Simulation summary

compound  space group  case  observed  method  remark  result
AgMgAsS4  I-4, tetragonal  -  -  PBEsol  -  elastic Debye temperature 261.4 K
CsZnCdBO3Cl2  R3, rhombohedral  -  -  LDA+U  -  hole mass (harmonic mean over directions) 2.440 m_e
ZrTiTa2Nb4Ge4  I4mm, tetragonal  -  -  r2SCAN-L  -  formation energy -0.4 eV per atom
ZrSe2Br2  C2/m  -3.6% biaxial strain in the (001) plane, other dimensions held  -  MS-PBEl  -  calculated band gap 1.5 eV
CsBaF3  R3c, rhombohedral  at the lattice parameters of FrBaF3  -  HSE06+BSE  -  refractive index at 589 nm with excitons 1.570
Ta2CuAl  I4/mmm, tetragonal  -  -  PBEsol  -  density of states within about 0.2 eV of the Fermi level 0.451 states/eV per atom; mean Fermi velocity 5.312 10⁵ m/s; shear modulus (Hill average) 67.23 GPa; Young's modulus (Hill average) 179.3 GPa; elastic constant C11 221.6 GPa; elastic constant C12 188.4 GPa
Y4NS3  I4/mmm  -  -  BEEF-vdW  -  volume 20 Å³ per atom
2H-WTe2  P6_3/mmc, hexagonal  -  -  r2SCAN+rVV10  -  highest zone-centre vibration of the computed cell 247.0 cm⁻¹
In6As5N  P31m, trigonal  under biaxial strain of -0.5% in the (10-10) plane  -  PBEsol  without LO-TO splitting  highest zone-center phonon 484 cm⁻¹
InN  -  -  volume 15.39 Å³/atom (diffraction)  PBE0  -  volume 15 Å³ per atom
Ce3FeN  Pm-3m, cubic  -  -  r²SCAN  not the ground state; doubtful  formation energy -0.4 eV per atom
Ga3AlP2Sb2  P3m1  +2% uniaxial strain along [11-20]  -  PBEsol  without LO-TO splitting  highest zone-center phonon 414 cm⁻¹
AlBN2  Cm, monoclinic  under biaxial strain of +0.5% in the (100) plane  -  LDA  -  energy relative to the unstrained cell 0.748 meV/atom; mean in-plane stress, positive in tension 2.754 GPa
Rb2In2As2O  C2/m, monoclinic  -  -  SevenNet-l3i5+D3(BJ) (machine-learned potential)  -  volume 27 Å³ per atom
ScLaAgCu  F-43m, cubic  -  -  PBEsol  -  lowest optical phonon at the zone centre (negative if imaginary) 54.48 cm⁻¹
B2S3  Cmc2_1, orthorhombic  -  -  rMGGAC  -  electron effective mass 0.52 electron masses